According to hybrid DFT (HSE06), zinc cadmium mercury sulfide (Zn3CdHg2S6) [P1] has an average volume per atom of 23 Å³/atom.
According to rev-vdW-DF2, tin zirconium titanium selenide (SnZrTiSe6) [Cm] has a calculated energy gap of 0.0 eV.
According to DFT (r2SCAN), α-cristobalite GeO2 [P41212] (-0.8% uniaxial strain along [110]) has an effective mass of electrons of 0.44 m0.
According to DFT (r2SCAN), molybdenum vanadium silicide (Mo2VSi2) [P4/mbm] (-2.4% biaxial strain in the (001) plane) has a calculated energy gap of 0.0 eV.
According to rev-vdW-DF2, CdClI [P2_1/m] (+3.6% uniaxial strain along [001], other dimensions held) (remark: doubtful) has a hole effective mass (harmonic mean over directions) of 0.706 m0.
At the WC level, barium tin vanadium oxide (BaSnV2O8) [P-3m1] (remark: without LO-TO splitting) shows a highest-frequency Γ mode without LO–TO splitting of 968 cm-1.
At the TM level, TiIrGe [P-6m2] shows a DOS within ~0.2 eV of E_F of 0.654 states/eV per atom, a mean Fermi velocity ⟨v_F⟩ of 4.333 10⁵ m/s and a ΔE (vs. Pnma phase) of 19.07 meV per atom.
At the SevenNet-0 (machine-learned potential) level, lithium cadmium silicide (Li2CdSi) [Fm-3m] shows an enthalpy of formation of -0.1 eV/atom.
At the rigid-ion Morse (force field) level, zinc germanate [R-3] (-1% uniaxial strain along [0001]) shows a ΔE vs. the undeformed cell of 0.636 meV per atom and a uniaxial stress (tension positive) of -1.536 GPa.
At the DFT (r2SCAN) level, C8H6N2O2Te4 [P-1] (+2% biaxial strain in the (010) plane, other dimensions held) (remark: doubtful: the gap is so narrow that the bands may be crossed or inverted) shows a calculated smallest direct gap of 0.183 eV.
At the DFT (r2SCAN) level, alpha-molybdenum diboride [P6/mmm] (-1.5% biaxial strain in the (11-20) plane) shows an average volume per atom of 9 Å³/atom. In experiments on unstrained MoB2 (P6/mmm), the volume is 8.36 Å³/atom (diffraction).
At the DFT (r2SCAN) level, BaCaAg2As2 [P-3m1] (+1.5% uniaxial strain along [11-20], other dimensions held) shows a ΔE vs. the undeformed cell of 2.073 meV per atom and a uniaxial stress (tension positive) of 1.851 GPa.
According to LC-ωPBE, RbCrTe2O8 [P-3] has a calculated energy gap of 9.3 eV.
According to DFT (PBEsol), D019 Fe3Ge [P6_3/mmc] (-1.2% biaxial strain in the (0001) plane) has a DOS within ~0.2 eV of E_F of 0.768 states/eV per atom, a spin polarization near the Fermi level of -22.53 %, a largest atomic spin magnetic moment of 2.062 μ_B, a magnetocrystalline anisotropy energy (MAE, easy axis positive) of 0.008 meV per atom, a MAE per unit volume (positive for easy-axis anisotropy) of 0.116 MJ/m³ and an orbital magnetic moment of the most magnetic element of 0.048 μ_B. In the lab, unstrained Fe3Ge (hexagonal kagome, Mn3Sn type, P63/mmc) shows an ordered moment of 2 μB (for Fe).
According to DFT-LDA, intermetallic Ir4Cu [I4/m] has a DOS within ~0.2 eV of E_F of 0.886 states/eV per atom.
At the HISS+SOC level, CBrN [R3m] shows a calculated smallest direct gap of 7.645 eV and a hole effective mass (harmonic mean over directions) of 1.884 m0.
At the DFT (r2SCAN) level, ordered Zr2ZnIn0.25Ga0.75 [Immm] (-3% biaxial strain in the (010) plane) shows a length of lattice vector a of 5.916 Å, a lattice parameter b of 8.235 Å, a unit cell dimension c of 12.12 Å, a density ρ of 7.397 g/cm3, a mean nearest-neighbour (NN) spacing of 2.911 Å and a smallest first-neighbour distance of zirconium of 2.898 Å.
At the SevenNet-0 (machine-learned potential) level, intermetallic Mg3VIr4 [R-3m] shows a frequency of the lowest Γ-point optical mode (negative values denote imaginary frequencies) of 65.07 cm-1.
At the HISS level, intermetallic Zr3Pd4In2 [P-3m1] (at 6 GPa) shows a DOS within ~0.2 eV of E_F of 0.338 states/eV per atom.
According to hybrid DFT (HSE06), intermetallic Ru4Fe2NiAl7 [C2/m] (remark: doubtful: it includes the strain energy of another functional's geometry) has an enthalpy of formation of -0.7 eV/atom.
At the hybrid DFT (HSE06) level, ordered Mo0.125W0.875 [P4/mmm] shows a DOS within ~0.2 eV of E_F of 0.340 states/eV per atom.
According to rev-vdW-DF2, mercurous iodide [I4/mmm] has an average volume per atom of 36 Å³/atom. In the lab, HgI (I4/mmm) shows a volume of 35.39 Å³/atom (diffraction).
According to DFT (PBEsol), TaVO4 [Pmn21] has an average volume per atom of 11 Å³/atom.
According to BEEF-vdW, ordered HgSe0.8Te0.2 [P3m1] (-1% uniaxial strain along [0001]) has a ΔE vs. the undeformed cell of 0.497 meV per atom and a uniaxial stress (tension positive) of -0.475 GPa.